Calculated properties

When AuLaO3 (Pbcm) is measured, the volume is 15.02 Å³/atom (diffraction). Calculations on AuLaO₃ in Ama2 with vdW-DF3-opt2 yield an atomic volume of 15.1 Å³/atom.
Calculations on BiScO₄ in Cmmm with DFT-PBEsol yield a B0 of 159 GPa.
With DFT-r2SCAN, we obtain for cubic diamond (C) ((110) in-plane biaxial strain of -2.4%) a strain energy Es of 27.64 meV atom⁻¹ and a direction-averaged in-plane stress σip (positive for tension) of -33.51 GPa.
With MACE-MPA-0 (machine-learned potential), we obtain for ordered Mg₀.₂Zn₀.₈S₀.₈Te₀.₂ in R3m (remark: without LO-TO splitting) a highest phonon wavenumber at q = 0 (without LO–TO splitting) of 341 cm-1.
Calculations on TlBaLiSb₂ in I4̄m2 with PBEsol+D3(BJ) yield a density of states within about 0.2 eV of the Fermi energy of 0.193 states/eV per atom.
With DFT-PBEsol, we obtain for ordered Ta₀.₂₅Nb₀.₇₅NO in Cm a polycrystalline transverse sound velocity of 3.332 km s⁻¹ and a Debye characteristic temperature from elastic data of 470.6 K.
Calculations on ordered Sn₀.₄Si₀.₄Ge₀.₂ in R3m with DFT-PBEsol yield an atomic volume of 26.1 Å³/atom.
Calculations on ordered Hf₀.₅Zr₀.₂₅Ti₀.₂₅N in P4mm with v2-sregTM yield a density of states within about 0.2 eV of the Fermi energy of 0.353 states/eV per atom.
Calculations on PdCo₂Fe in P4mm with DFT-PBEsol yield a net magnetic moment μ of 1.60 μ_B/atom.
Calculations on CsCl-type CdLa in Pm3̄m with optB88-vdW (remark: without LO-TO splitting) yield a highest phonon wavenumber at q = 0 (without LO–TO splitting) of 100 cm-1.
With MACE-MPA-0 (machine-learned potential), we obtain for TaK₂RbSe₄ in I4̄2m a maximum zone-centre phonon frequency ω_max of the modelled cell of 262.2 cm-1.
With DFT-PBEsol, we obtain for AuSrP in P6₃/mmc a calculated Eg of 0.00 eV.
With vdW-DF-C09, we obtain for PbRb₂Sb₂ in Ibam an atomic volume of 43.3 Å³/atom.
Calculations on In2AlGaP2Sb2 in Pm with DFT-r2SCAN yield an E_form of -0.30 eV atom⁻¹.
With PET-OMAD-S (machine-learned potential), we obtain for Mg₄GeSe₅ in I4/m an E_form of -1.05 eV atom⁻¹.
With DFT-HSE06, we obtain for ordered Zr₃ZnAl₀.₅In₁.₅ in I4mm (constrained to the Ti₆Zn₂AlIn₃ lattice) a calculated Eg of 0.00 eV.
With PET-MAD-S 1.6 (machine-learned potential), we obtain for MgAu2ZnIn in P3m1 an atomic volume of 19.6 Å³/atom.
Calculations on WNi6Zn in P4/mmm (-1% biaxial strain in the (001) plane) with DFT-r2SCAN yield a strain perpendicular to the (001) plane of 1.131 %.
Calculations on SnPt₂La in R3̄m (constrained to the LaPt₂Ga lattice) with DFT-r2SCAN yield an ab-plane ρ × λ of 8.983 10⁻¹⁶ Ω m² and a ρλ along the c-axis of 18.84 10⁻¹⁶ Ω m².
With PET-MAD-S 1.6 (machine-learned potential), we obtain for MoCrTa₄Ti₄ in P1̄ ((001)-plane biaxial strain: -3.6%, cell clamped out of plane) a lowest optical-branch frequency at the BZ center (negative for an imaginary mode) of 93.56 cm-1.
Calculations on PdGa₆La in P4/mmm with DFT-r2SCAN yield an e-ph resistivity at 300 K (I ∥ ab) of 18.94 μΩ cm, a phonon-limited resistivity along the c axis at 300 K of 43.79 μΩ cm, an electron-phonon coupling constant λ of 0.463 and a mean free path of electrons at 300 K of 8.257 nm.
With DFT-r2SCAN, we obtain for Zn₂Pd₂MgBa in P3̄m1 ((112̄0) in-plane biaxial strain of -0.5%) an a of 4.421 Å, a length of lattice vector c of 7.545 Å, a ρ_calc of 6.536 g/cc, a mean nearest-neighbour (NN) spacing of 2.768 Å, a minimum first-shell coordination distance d_min of Pd of 2.554 Å and a first-shell Pd bond distance (max.) of 2.880 Å.
Calculations on AcK₂SbSe₄ in P2/m with DSH yield a calculated smallest direct gap of 2.434 eV.
With DFT-r2SCAN, we obtain for W₂NbTaBC in P1 a calculated Eg of 0.00 eV.